Simulation summary

Calculations on a (10-10)-oriented surface of Sc2GaN3 in No. 164 (10.8 Å thin film) with PET-OMAD-S (machine-learned potential) yield an E_surf of 2.80 J/m^2.
With GFN1-xTB (tight binding), we obtain for Ga2Al2AsP3 in No. 42 a K0 of 62 GPa.
With PBE, we obtain for a (11-20)-oriented surface of AuCuSnBi in No. 156 (4.4 Å thin film) an E_surf of 0.45 J/m^2.
Calculations on a (100)-oriented film of Ti2Mo3 (approximately 13 Å thick, {211} in cubic notation, with tantalum replacing the outermost titanium) with PBE yield an electron work function of 3.33 eV.
Calculations on a (001)-oriented surface of Li2HOI in No. 62 (6.6 Å thin film) with PBE yield a z_max − z_min of the slab's atomic positions of 5.322 Å and a shortest nearest-neighbor distance of 0.974 Å.
Calculations on neutral V_Se (5-fold site) in NaPSe2 in No. 12 (32-atom supercell, referenced to the pure elements) with PBE yield an E_f of 1.70 eV.
With PBEsol, we obtain for GeSnSi2O8 in No. 143 (remark: doubtful: it includes the strain energy of another functional's geometry) a mixing enthalpy with respect to P3 GeSi3O8 and P3 GeSn3O8 of 1.108 meV/atom.
Calculations on ZnSnO3 (zinc tin trioxide) in No. 155 with mBJ yield a computed widest gap in the density of states around EF of 2.468 eV and a computed occupied-unoccupied gap of 2.468 eV. In the lab, ZnSnO3 (R-3) shows a band gap of 3.7 eV (powder, optical absorption).
Calculations on MnS2 (manganese disulphide) in No. 227 with PBEsol yield a lattice parameter along the a axis of 9.360 Å, a density of 3.857 g/cc, an average distance from each atom to its closest neighbor of 2.304 Å and a shortest nearest-neighbor distance of 2.304 Å. As measured, MnS2 (Pa-3) has a density of 3.46 g/cm³.
With HSE06@PBE, we obtain for a sheet of IrBr3 in C2/m (2 layers) an ionization potential (IP) of 6.50 eV.
With PBE, we obtain for a (001) film of SrH2 (about 14 Å thick, with F for the outermost H) an electron affinity χ of 1.17 eV.
Calculations on zirconium sulfocarbide MAX phase in No. 194 with PBEsol yield a volume per atom of 15.0 Å^3/atom. Measurements on it find a volume of 15.12 Å³/atom (diffraction).
Calculations on a (001)-oriented surface of monoclinic InGaO3 in No. 12 (17.7 Å thin film) with r²SCANh yield a computed Eg^dir of 1.911 eV. As measured, bulk InGaO3 (β-Ga2O3 type, C2/m) has a band gap of 3.3 eV (approximate).
With MACE-MPA-0 (machine-learned potential), we obtain for HfZr2TiSi4 in No. 6 a shear modulus (VRH average) of 101.4 GPa, a Hill Young's modulus EH of 249.0 GPa and a Poisson's ratio (Hill) of 0.228.
Calculations on Li2TaNbO6 in No. 146 with PET-OMat-S+D3(BJ) (machine-learned potential) yield a volume per atom of 10.6 Å^3/atom.
Calculations on Si8Ge6SnC in No. 8 with BLYP (remark: doubtful: it includes the strain energy of another functional's geometry) yield a formation energy from the elements of 0.27 eV per atom.
Calculations on Mg2CdHgI8 in No. 6 with PBE+D3 (remark: doubtful: it includes the strain energy of another functional's geometry) yield a mixing enthalpy with respect to P21/m MgHgI4 and P21/m MgCdI4 of 0.102 meV/atom.
Calculations on CaTi2O4 in No. 63 with TPSS yield an electronic density of states near the Fermi level (within about 0.4 eV) of 0.404 states/eV per atom.
Calculations on Ga2Al2As3Sb in No. 25 with GFN1-xTB (tight binding) yield a shear modulus (VRH average) of 26.13 GPa, a Hill Young's modulus EH of 68.66 GPa, a Poisson's ratio (Hill) of 0.314, an empirically estimated Vickers hardness of 3.945 GPa, an isotropic aggregate VP of 4.524 km s⁻¹ and a shear sound speed (polycrystalline) of 2.356 km s⁻¹.
Calculations on Bi_Sn (site 3 of 4) in ordered SnS0.75Se1.25 in No. 1 (1 out of 8) with r²SCAN+D3(BJ) yield a lattice parameter along the a axis of 3.793 Å, a cell length b of 6.567 Å, a lattice parameter c of 12.80 Å, an average nearest-neighbor distance at the 6-coordinate dopant site of 2.774 Å and a per-atom volume change ΔV/V0 of 1.264 %.
Calculations on a freestanding sheet of ordered InSe0.5S0.5 in No. 156 (layer count 4) with PBE+D3(BJ) yield a harmonic mean of the directional hole effective masses of 2.263 m0.
Calculations on a (110)-oriented surface of MnCoAlSi in No. 216 (5.9 Å thin film) with PBEsol (remark: doubtful) yield an electron work function of 4.88 eV.
With PET-OMat-S (machine-learned potential), we obtain for Mn2VSbTe5 in No. 156 (remark: doubtful: it includes the strain energy of another functional's geometry) a formation energy from the elements of -0.10 eV per atom.
With r2SCAN, we obtain for full-Heusler LiPd2Ge a lattice parameter along the a axis of 6.028 Å, a density of 8.868 g/cc, an average distance from each atom to its closest neighbor of 2.610 Å and a shortest nearest-neighbor distance of 2.610 Å. Experiment gives it a = 6.008 Å (Heusler L21, 300 K, powder XRD).